Calculated properties

Within r²SCANh, rutile-type FeO$_2$ is found to have a largest atomic moment of 3.13 μB, a magnetisation of 0.00 T and a lead of parallel spins over the best other order of -164 meV per magnetic atom.
Ag$_2$BiIO$_6$(01$\bar{1}$) [P$\bar{1}$, #2] was studied in r²SCAN+rVV10, where its ionization potential equals 5.22 eV.
MgF2 [Pn-3m] was studied in r2SCAN, where its volume equals 13.4 Å³ per atom. In experiments on MgF2 (P42/mnm), the volume is 10.73 Å³/atom (diffraction).
Be$_2$ZrTiO$_6$ [R$\bar{3}$, #148] was studied in r2SCAN, where its calculated band gap equals 3.29 eV.
FeRu3 [P-6m2] was studied in r2SCAN, where its shear modulus equals 149 GPa and its Young's modulus equals 378 GPa.
Within r2SCAN, Ta$_3$N$_4$ [I$\bar{4}$m2, #119] is found to have a density of 13.69 g/cm³, an energy above competing phases of 45 meV/atom, a cohesive energy of 7.41 eV/atom and a states at Fermi level of 0.20 per eV per atom.
SrAuSb [P$\bar{6}$m2, #187] was studied in r²SCAN+rVV10, where its density equals 7.99 g/cm³, its energy above competing phases equals 41 meV/atom, its cohesive energy equals 3.81 eV/atom and its states at Fermi level equals 0.23 per eV per atom.
CrHfO$_5$ [P$\bar{1}$, #2] was studied in r²SCAN+rVV10, where its density equals 5.61 g/cm³, its energy above competing phases equals -8 meV/atom and its cohesive energy equals 6.16 eV/atom.